Computed values

NaLiSeO4 (No. 82) by hybrid DFT (HSE06) (remark: without LO-TO splitting) → highest Γ-point phonon frequency 898 1/cm
MgCuF4 (No. 14), fixed MgAgF4 cell by DFT (r2SCAN) (remark: without LO-TO splitting) → highest Γ-point phonon frequency 523 1/cm
LaNiCu2 (No. 166) by DFT (PBEsol) → mean ρ_0 × λ over crystal directions 10.51 10⁻¹⁶ Ω m², ρ_0λ within the basal plane 8.935 10⁻¹⁶ Ω m², ρ × λ parallel to the c axis 16.23 10⁻¹⁶ Ω m², Poisson's ratio ν_H in the Hill approximation 0.395, polycrystalline P-wave velocity 3.977 km s⁻¹, v_t (polycrystal) 1.660 km s⁻¹
KSmSe2 (No. 166) by hybrid DFT (HSE06) → total magnetic moment per atom 1.25 μB/atom
LT-TiPtGe, (110) plane strained biaxially by +1.5% by DFT (PBEsol) (remark: without LO-TO splitting) → highest Γ-point phonon frequency 244 1/cm
ZnHg3S4 (I-42m) by WC (remark: doubtful: it includes the strain energy of another functional's geometry) → E_f -0.35 eV atom⁻¹
CuHg2AlSe4 (I-4) by DFT (PBEsol) → lowest zone-center optical phonon frequency (negative if imaginary) 30.02 1/cm
TaTe4 (No. 124) by HISS+SOC → theoretical bandgap 0.00 eV [observed: band gap = 0 eV (metallic, no gap)]
BaScSi (No. 129) by HISS → density of states N(E) averaged over approximately E_F ± 0.2 eV 0.760 states/eV per atom
Li2CuNi5 (I4/mmm) by DFT (PBEsol) → total magnetic moment per atom 0.17 μB/atom
MgCoSb (F-43m) by DFT (PBEsol) → density of states N(E) averaged over approximately E_F ± 0.2 eV 0.889 states/eV per atom, ⟨v_F⟩ 4.488 10⁵ m/s, Voigt–Reuss–Hill shear modulus 47.38 GPa, E_VRH 122.5 GPa, c11 168.5 GPa, c12 63.84 GPa
SrCuPF (No. 129) by PET-MAD-S 1.6 (machine-learned potential) → E_f -1.99 eV atom⁻¹
YCuIn (P63/mmc) by MACE-MPA-0 (machine-learned potential) → K_0 59 GPa
CuGaSn2O6 (R3) by DFT (PBEsol) → lowest zone-center optical phonon frequency (negative if imaginary) 82.59 1/cm
Sc3Zn2Cd (No. 123) by r2SCAN+SOC → E_f -0.40 eV atom⁻¹
Si7C (No. 25) by SevenNet-0 (machine-learned potential) (remark: without LO-TO splitting) → highest Γ-point phonon frequency 591 1/cm
NbTaCr (No. 74) by DFT (r2SCAN) → theoretical bandgap 0.00 eV
Ti2InC (No. 194), (10-10) plane strained biaxially by +3.6% by PET-OMat-S (machine-learned potential) → average volume per atom 16.1 Å³/atom
Ba2FeGa (R3m) by DFT (r2SCAN) → density of states N(E) averaged over approximately E_F ± 0.4 eV 0.946 states/eV per atom, max. atomic spin moment m_s 3.036 μB
OsGaTl (No. 107) by WC → density of states N(E) averaged over approximately E_F ± 0.2 eV 0.240 states/eV per atom, ⟨v_F⟩ 4.858 10⁵ m/s
FeGa2 (No. 70) by SOGGA → K_0 165 GPa
Y4Al3GaO12 (No. 2) by B3LYP → average volume per atom 10.6 Å³/atom
Mg2ZnN2 (No. 139), (100) plane strained biaxially by -2.4% by DFT-LDA → average volume per atom 11.1 Å³/atom
27R-SiC, uniaxial [0001] strain of +2% by Tersoff (force field) → average volume per atom 10.5 Å³/atom [observed: unstrained SiC (27-layer polytype, R3m): volume = 10.34 Å³/atom (diffraction)]
Sc6Co3In2Ga (Cmmm) by hybrid DFT (HSE06) (remark: doubtful) → Sc2CoIn–Sc2CoGa mixing energy (P4/mmm endmembers as reference) 10.83 meV/atom
RbPbTlBr6 (No. 149), (11-20) plane strained biaxially by +0.75% by PBEsol+D3 (remark: doubtful: it relaxed to a cell whose proportions differ from the given one's by over 8%) → strain energy E_s 0.034 meV/atom, average in-plane stress (σ_xx + σ_yy)/2 (tensile > 0) 0.023 GPa
tetragonal Ag2CdI4 (No. 121), (100) plane strained biaxially by -2.4% by DFT (r2SCAN) → theoretical minimum direct band gap 2.236 eV
Ga3B2NSb4 (No. 160) by DFT (r2SCAN) → theoretical density 5.849 g/cc, mean NN distance 2.243 Å, cell parameter a 3.858 Å, unit cell dimension c 48.37 Å
InAl4Sb5 (No. 8) by PET-OMat-S+D3(BJ) (machine-learned potential) (remark: without LO-TO splitting) → highest Γ-point phonon frequency 320 1/cm
Cs4Ca2Te3S (No. 8) by hybrid DFT (HSE06) → Te–neighbour distance averaged over the 2 closest atoms 3.067 Å, S–neighbour distance averaged over the 2 closest atoms 2.697 Å
Mg2LiAg (No. 225) by MACE-MPA-0 (machine-learned potential) → E_f -0.21 eV atom⁻¹
AlSbO4 (No. 13) by SevenNet-l3i5 (machine-learned potential) → average volume per atom 10.3 Å³/atom